First-principles data

Calculations on a 2D form of WS$_2$ (P6$_3$/mmc, hexagonal) (4-layer-thick film) with PBE+D3(BJ) yield an electron affinity of 4.02 eV. Experiment gives WS2 (R3m) an electron affinity of 3.62 eV (film, 1 layer, inverse photoemission with UPS). With vdW-DF-C09, we obtain for the Cu$_2$O(111) surface (Pn$\bar{3}$m, cubic) (7.3 Å thick) an electron affinity of 4.39 eV. In the lab, Cu2O (Pn-3m) shows an electron affinity of 3.1 eV (approximate value). With PBE, we obtain for the (100) surface of ZrTiO4 (C2/m) (12.2 Å film) an ionization potential of 7.19 eV. Calculations on the (111) surface of cubic SrF2 (Fm-3m) (16.6 Å film) with PBE+D4 yield an ionization potential of 7.73 eV. As measured, SrF2 (Fm-3m) has an ionisation energy of 10.96 eV (printed as work function, Fermi energy plus half the gap). Calculations on the PdNiGeSi(100) surface (Pmn2$_1$, orthorhombic) (3.4 Å thick) with PBEsol yield a mean distance to the nearest neighbour of 2.243 Å, a distance between the film's outermost nuclei of 2.232 Å and a shortest distance between two atoms of 2.166 Å. With HSEsol, we obtain for a neutral H monovacancy in H$_2$MnO$_2$ (C2/m, monoclinic) (simulation box of 30 atoms) a theoretical gap between filled and empty levels of 1.928 eV, a net spin moment of the cell of 1 μB and a largest spin moment on one atom of 4.589 μB. With MACE-MPA-0 (machine-learned potential), we obtain for Ir2PdNiSiGe3 (Pm) a bulk modulus of 152 GPa. With PBE, we obtain for Ca$_3$MnO$_4$ (C2/m, monoclinic) (+0.5% biaxial strain in the (010) plane ({110} of the parent cubic lattice)) a largest spin moment on one atom of 4.428 μB. Calculations on YVAs$_4$ (Pmn2$_1$, orthorhombic) with PET-OMat-S (machine-learned potential) yield a shear modulus (Hill average) of 40.11 GPa and a Young's modulus (Hill average) of 104.5 GPa. With PBEsol, we obtain for a sheet of VSn2S2Se4 (C2/m) (2 layers) a theoretical band gap of 0.00 eV. With PBE, we obtain for Si at the Al position in ordered Ga$_{0.75}$Al$_{0.25}$P$_{0.25}$As$_{0.75}$ (P1, triclinic) (on 1 of 4 sublattice sites) a lattice constant a of 4.016 Å, a lattice constant b of 6.978 Å, a lattice constant c of 6.975 Å, a mean distance from the doped site to its 4 nearest neighbours of 2.386 Å and a change in volume per atom of 0.464 %. Calculations on the Si$_3$GeSn$_2$(100) surface (Imm2, orthorhombic) (6.1 Å thick hydrogen-passivated film) with PBE yield an ionization potential of 4.58 eV. With HSE06, we obtain for the (110) surface of Ba2Te3 (I41md) (4.7 Å film) a theoretical smallest direct gap of 2.051 eV. Calculations on Hf2TaS2Se4 (Cm) with PBE+D3(BJ) yield a theoretical band gap of 0.00 eV. Calculations on a neutral Ge-on-Si antisite in Sn2GeSiO8 (P2) (48-atom cell, from the pure elements) with r2SCAN+D3(BJ)-ATM yield a formation energy of 3.02 eV. Calculations on a (100) film of Ti2Mo3 (about 13 Å thick ({211} on the underlying cubic axes), with Nb for the outermost Ti) with PBEsol (remark: doubtful) yield a density of states within about 0.2 eV of the Fermi level of 0.819 states/eV per atom. With PBE, we obtain for neutral H at an interstitial site in zinc blende ZnS (F$\bar{4}$3m, cubic) (simulation box of 32 atoms) a net spin moment of the cell of 0.926 μB and a largest spin moment on one atom of 0.191 μB. Calculations on the (101) surface of L10 PdPt (P4/mmm) (4.6 Å film) with PBEsol (remark: doubtful: it includes the strain energy of another functional's geometry) yield a surface energy of 1.87 J/m2. Calculations on a 2D form of ordered Sn$_{0.5}$Ge$_{0.5}$Se with HSE06 yield a theoretical band gap of 1.62 eV. Calculations on the (001) surface of Sr2AgO4 (I4/mmm) (12.5 Å film) with vdW-DF yield a theoretical band gap of 0.00 eV. Calculations on Al$_4$B$_4$N$_4$As$_3$P (P$\bar{6}$m2, hexagonal) with LDA (remark: doubtful: it includes the strain energy of another functional's geometry) yield a formation energy of -0.34 eV/atom. With PBEsol, we obtain for the fluorite-type PtSn$_2$(111) surface (7.4 Å thick) a density of states within about 0.2 eV of the Fermi level of 0.508 states/eV per atom. Calculations on CuAu (C2/m, monoclinic) with PBE yield a lattice constant a of 4.932 Å, a lattice constant b of 8.247 Å, a lattice constant c of 4.914 Å, a density of 14.08 g/cm³, a mean distance to the nearest neighbour of 2.684 Å and a β of the conventional cell of 112.7 °. Measurements on CuAu (tetra-auricupride, P4/mmm) find a density of 15.03 g/cm³. With r2SCAN, we obtain for a neutral S monovacancy (site 3 of 3) in ordered ZnS$_{0.6}$Se$_{0.4}$ (Cm, monoclinic) (30-atom cell, chemical potentials of the pure elements) a formation energy of 4.11 eV.